Calculated properties

| Formula | Symmetry | measured | Method | Result |
|---|---|---|---|---|
| BaZn$_2$Ga$_2$ | I4/mmm, no. 139 | - | r²SCAN | real permittivity ε′ at 633 nm 6.7; Im(ε) at 633 nm 17 |
| K$_4$Pu$_3$HfS$_8$ | R$\bar{3}$m, no. 166 | - | r²SCAN+rVV10 | abs(m$_{spin}$) on Pu (SOC) 4.67 μB; total spin mag. moment incl. SO coupling 15.53 μB per formula unit |
| AgW(PO$_4$)$_2$ | C2/m, no. 12 | - | r²SCAN+U | magnetic moment per atom 0.0 μ_B/atom |
| Cu$_2$WS$_4$ | P$\bar{4}$2m, no. 111 | Cu2WS4 (I-42m): optical gap 2.1 eV (roughly, at an unstated temperature, by diffuse reflectance, on a powder) | r²SCAN+SOC | band gap E$_g$ including spin-orbit coupling (r2SCAN) 1.44 eV |
| Cs$_3$InPu$_2$Br$_9$ | C2/m, no. 12 | - | r²SCAN+rVV10 | calculated E$_g$^SOC 0.00 eV |
| Li$_{14}$MgSi$_4$ | I$\bar{4}$2d, no. 122 | - | r²SCAN | r2SCAN gap without SOC 0.25 eV |
| Co$_3$B | Pnma, no. 62 | saturation moment per atom 0.84 μB (Fe3C type, bulk magnetic measurements) | r²SCAN | volume magnetization μ$_{0M}$ 1.34 T; P(E$_F$) -62 % |
| Y$_2$Ni$_4$PdGa$_3$ | P$\bar{4}$m2, no. 115 | - | r²SCAN | number of electrons in occupied 4d states per Y atom 2.1; DOS-weighted average of E − E$_F$ over occupied Y 4d states -2.60 eV; number of electrons in occupied 3d states per Ni atom 8.9; DOS-weighted average of E − E$_F$ over occupied Ni 3d states -1.91 eV; number of electrons in occupied 4d states per Pd atom 9.3; DOS-weighted average of E − E$_F$ over occupied Pd 4d states -3.50 eV |
| Ba2NbWN5 | Cmc21 | - | r²SCAN | volume per atom 17 Å^3/atom |
| Sr$_2$HgNpO$_6$ | C2/m, no. 12 | - | r²SCAN | volume per atom 16 Å^3/atom |
| SnAs$_4$S$_7$ | P2$_1$/m, no. 11 | - | r²SCAN+rVV10 | volume per atom 22 Å^3/atom |
| BiSe2 | C2/m | - | r²SCAN+rVV10 | principal EFG component V$_{zz}$ at the Bi site -22.3 ×10²¹ V/m²; EFG asymmetry parameter η at the Bi site 0.01; magnitude of e²qQ/h at the Bi site 228 MHz; frequency of the uppermost Bi NQR line 38.0 MHz |
| LaNi$_2$SnSb | P4/nmm, no. 129 | - | r²SCAN | reflectance at 450 nm 38 %; reflectance at 550 nm 44 %; reflectance at 633 nm 47 %; reflectance at 650 nm 47 % |
| NaSrBr$_2$Cl | Cmcm, no. 63 | - | HSE06 | calculated E$_g$^dir 5.67 eV; calculated E$_g$^SOC 5.60 eV |
| Y$_2$MnCoSi$_2$ | P$\bar{4}$m2, no. 115 | - | r²SCAN | principal EFG component V$_{zz}$ at the Y site -0.15 ×10²¹ V/m²; EFG asymmetry parameter η at the Y site 0.35; principal EFG component V$_{zz}$ at the Mn site -1.16 ×10²¹ V/m²; EFG asymmetry parameter η at the Mn site 0.00; magnitude of e²qQ/h at the Mn site 9.29 MHz; frequency of the uppermost Mn NQR line 2.79 MHz |
| Ag$_5$Zn$_4$Ga | P4/mmm, no. 123 | - | r²SCAN | elastic constant C$_{11}$ 114 GPa; elastic constant C$_{12}$ 95.4 GPa; elastic constant C$_{13}$ 98.9 GPa; elastic constant C$_{33}$ 108 GPa; elastic constant C$_{44}$ 49.4 GPa; elastic constant C$_{66}$ 53.9 GPa |